Simulation summary

AlTe (P6₃/mmc, no. 194) by r2SCAN+rVV10 => heat of formation -0.4 eV per atom
Y₂InSn₃ (Cmmm, no. 65) by optB86b-vdW => calculated density 7.05 g/cm^3, energy above the convex hull of competing phases 8 meV/atom, DOS at EF 0.45 per eV per atom
GaP by r2SCAN, Reuss's bound at 300 K => r2SCAN-calculated K_Reuss at 300 K 85.6 GPa [observed: bulk modulus = 88.7 GPa]
InF₃ (R3̄c, no. 167) by r²SCAN => K0 20 GPa
Li₂Nb₄O₁₁ (C2/c, no. 15) by r2SCANh => calculated smallest valence-to-conduction band separation at the same k-point 4.21 eV, calculated Eg (with SOC) 3.94 eV, calculated density 4.58 g/cm^3, energy above the convex hull of competing phases 47 meV/atom
calcium ferrite-type CaAl2O4 (Pnma) by r²SCAN => calculated density 3.99 g/cm^3, energy above the convex hull of competing phases 32 meV/atom, cohesive energy 6.24 eV per atom [observed: CaAl2O4 (monoclinic, P21/c): density = 2.98 g/cm³ (298 K)]
Sc₂Ni₄Ga₃ (R3̄m, no. 166) by r²SCAN (remark: the magnetic order is undecided) => highest magnetic moment on any atom 0.42 μB, magnetic polarization J 0.09 T, absolute spin polarisation at the Fermi level 10 %, ferromagnetic stabilization energy relative to the lowest competing magnetic order 0.0 meV per magnetic atom
CuNbO3F (P-1) by r²SCAN => energy of the first peak relative to the first inflection point 1.6 eV
DyTaN2 (Pnma) by r²SCAN => volume 12 A^3/atom
Y2CuGe (Amm2) by r²SCAN => calculated VBM–CBM gap 0.0 eV
ScPtAl (Pnma, no. 62) by r²SCAN => heat of formation -1.2 eV per atom
Ta3Nb (Fm-3m), (111) surface by r2SCAN+rVV10 => E_surf 3.1 J/m2
Ra₂IrO₅ (Pnma, no. 62) by r²SCAN => volume 16 A^3/atom
Bi₃OTe₃ (P6₃/m, no. 176), (101̄1) facet by r2SCAN+rVV10 => E_surf 0.3 J/m2
MgNi₃B (Pm3̄m, no. 221) by GGA-PBEsol => heat of formation -0.3 eV per atom
Nb5W3 (R-3m) by r²SCAN => heat of formation 0.0 eV per atom
HfTi₄Bi₄ (I4/m, no. 87), (310) facet by GGA-PBEsol => work function φ 4.2 eV
Al₂GeSe (I4̄2d, no. 122) by PBEsol, with the gap widened to HSE06's => electronic dielectric constant with a scissor shift to the HSE06 band gap 9.4, ε_static (Eg widened to the HSE06 value) 12.4
Hf₂C (R3̄m, no. 166) by r²SCAN => magnetic moment per atom 0.0 Bohr magnetons per atom
FeAl₃ (P4₂/mnm, no. 136) by HSE => calculated smallest valence-to-conduction band separation at the same k-point 1.40 eV
orthorhombic ZnSnN₂ (Pna2₁, no. 33) by the Wannier-Mott model (on r2SCAN's masses and permittivity) (remark: by the Wannier-Mott model) => calculated binding energy of the exciton associated with the optical gap 0.01 eV
stannite Cu₂HgSnSe₄ by r2SCAN, with independent particles => optical constant k of the film at 365 nm 1.19, film refractive index at 365 nm 3.04
AuIn₃O₆ (P1̄, no. 2) by BSE on r2SCAN => linear dichroism in O K-edge XAS 4.72 Mb, E_CBM − E_peak for the first O K-edge XANES peak (BSE) 1.1 eV
Sc4ZrO (C2/c) by a calculation of the electrons' pair interaction (RPA screening on LDA's bands) => Coulomb parameter μ 0.42